DFT-r2SCAN predicts that Al1 As5 B2 In2 (Cm) has a V/N of 21 Å³ per atom.
DFT-r2SCAN predicts that Au1 La2 Zn1 (Pm) has a V/N of 28 Å³ per atom.
DFT (LDA) gives I4 Na2 Pb1 (Cmmm) a V/N of 35 Å³ per atom.
rVV10 gives N (P42/mnm) (at 2 GPa) (remark: doubtful: two programs disagree under rVV10) a V/N of 16 Å³ per atom.
DFT-r2SCAN gives CdAlGaSe3Te (P1) (+1.5% biaxial strain in the (100) plane) a V/N of 28 Å³ per atom.
DFT-PBEsol gives LaNbO4 (I41/a) (+1.6% biaxial strain in the (001) plane) a V/N of 14 Å³ per atom. As measured, unstrained LaNbO4 (C2/c) has a volume of 13.95 Å³/atom (diffraction).
r2SCAN+rVV10 gives WRu2Ni (P4/mmm) a V/N of 13 Å³ per atom.
mBEEF gives C4 Ca3 Co1 (C2/m) (biaxially strained by +1% in the (100) plane) a V/N of 16 Å³ per atom.
DFT-HSE06 gives La2 Lu1 Ni2 (Cmmm) a V/N of 25 Å³ per atom.
DFT-r2SCAN gives LiAsF6 (lithium hexafluoroarsenate) (Fm-3m) a V/N of 13 Å³ per atom.
DFT-PBEsol predicts that zincblende boron nitride has a V/N of 6 Å³ per atom. In experiments on it, the volume is 5.91 Å³/atom (diffraction).
r2SCAN+rVV10 predicts that TiF2 (titanium difluoride) (R3m) has a V/N of 11 Å³ per atom. Measurements on TiF2 (Fm-3m) find a volume of 11.42 Å³/atom (diffraction).
r2SCAN+D3(BJ) predicts that 2H-niobium disulfide (P6_3/mmc) (uniaxial [11-20] strain of +3%) has a V/N of 19 Å³ per atom.
r2SCAN+D3(BJ)-ATM+SOC predicts that Zr3AgZn2 (P4mm) has a V/N of 19 Å³ per atom.
SCAN+rVV10 gives CoSn2 (cobalt distannide) (Fm-3m) (biaxially strained by +1% in the (001) plane) a V/N of 19 Å³ per atom. Experimentally, unstrained CoSn2 (I4/mcm) has a volume of 18.42 Å³/atom (diffraction).
r2SCAN+SOC gives Cl4 Rb3 Tl1 (I4/mmm) a V/N of 35 Å³ per atom.
PET-OMat-S+D3(BJ) (machine-learned potential) gives Ge1 Si2 Sn3 (Imm2) (biaxially strained by -0.5% in the (001) plane) a V/N of 27 Å³ per atom.
DFT-HSE06 predicts that Ni1 Si1 Sn2 Sr1 (I4mm) has a V/N of 22 Å³ per atom.
TPSSh gives Pb2SnSSe2 (P-3m1) a V/N of 28 Å³ per atom.
TM gives Cu3Au-type MnNi3 (uniaxial [001] strain of -1%) a V/N of 11 Å³ per atom. In experiments on unstrained MnNi3 (Pm-3m), the volume is 11.60 Å³/atom (diffraction).
DFT-PBEsol gives Br2 Fr1 K1 (R-3m) a V/N of 42 Å³ per atom.
SevenNet-l3i5+D3(BJ) (machine-learned potential) gives Ag1 H2 N1 (P-42_1m) a V/N of 9 Å³ per atom.
PET-OMAD-S (machine-learned potential) gives Mo1 Nb2 Ru1 (P4/mmm) a V/N of 16 Å³ per atom.
DFT-r2SCAN gives Y2TeSe (R3m) a V/N of 27 Å³ per atom.
DFT-HSE06 predicts that Al4 P1 Sb3 (P-43m) has a V/N of 27 Å³ per atom.
rVV10 gives Hf4 S5 Te3 (Pm) (uniaxial [100] strain of +1.6%) a V/N of 27 Å³ per atom.
optPBE-vdW predicts that Ca2InSbO6 (C2/m) has a V/N of 13 Å³ per atom.
DFT-PBEsol gives As1 In5 N1 P3 (Imm2) (uniaxial [100] strain of -2%) a V/N of 23 Å³ per atom.
DFT-PBEsol predicts that Ca1 Ge1 Zn1 (P6_3/mmc) has a V/N of 21 Å³ per atom.
rVV10 gives Pt1 S4 Se2 Ta2 (C2/m) a V/N of 21 Å³ per atom.
DFT-r2SCAN gives C2 Na2 Pd1 (P-3m1) (uniaxial [0001] strain of -3.6%) a V/N of 18 Å³ per atom.
PET-OMAD-S (machine-learned potential) gives Mg3 O4 Zn1 (Pmmm) (biaxially strained by -1.2% in the (001) plane) a V/N of 9 Å³ per atom.